{"formula": "chalcopyrite silver aluminium selenide", "sg": "No. 122", "xc": "MACE-MPA-0 (machine-learned potential)", "volume [Å³ per atom]": 25, "measured": "volume 23.83 Å³/atom (diffraction)"}
{"formula": "low-temperature orthorhombic La₂NiO₄", "xc": "r2SCAN", "remark": "doubtful", "volume [Å³ per atom]": 14, "measured": "volume 13.44 Å³/atom (diffraction)"}
{"formula": "In6Al2O", "sg": "Fm-3m", "xc": "vdW-DF2", "volume [Å³ per atom]": 29}
{"formula": "pyrite-type GeN₂", "sg": "No. 205", "xc": "PBEsol", "volume [Å³ per atom]": 9}
{"formula": "Bi₄La₃Pt₃", "sg": "No. 220", "xc": "PET-OMAD-S (machine-learned potential)", "volume [Å³ per atom]": 26}
{"formula": "In₄NbRh₆Ti", "sg": "No. 65", "xc": "PET-MAD-S 1.6 (machine-learned potential)", "remark": "doubtful: it relaxed to a cell whose proportions differ from the given one's by over 8%", "volume [Å³ per atom]": 16}
{"formula": "ordered Co₃NiSi₀.₅Ge₁.₅", "sg": "No. 156", "xc": "PET-OMat-S (machine-learned potential)", "volume [Å³ per atom]": 11}
{"formula": "Ag₂BiSnTe₄", "sg": "No. 74", "case": "Imma order with 62% unlike pairs", "xc": "r2SCAN", "volume [Å³ per atom]": 29}
{"formula": "Cd₆S₅Se", "sg": "No. 160", "case": "at 0.5 GPa", "xc": "PET-MAD-S 1.6 (machine-learned potential)", "volume [Å³ per atom]": 26}
{"formula": "CdK₂P₂Rb₂", "sg": "No. 166", "xc": "PBEsol+D3", "volume [Å³ per atom]": 36}
{"formula": "Au₆LuY", "sg": "No. 25", "case": "+1.5% uniaxial strain along [001]", "xc": "HSE06", "volume [Å³ per atom]": 20}
{"formula": "SbSeCl", "sg": "P63mc", "xc": "rev-vdW-DF2", "volume [Å³ per atom]": 28}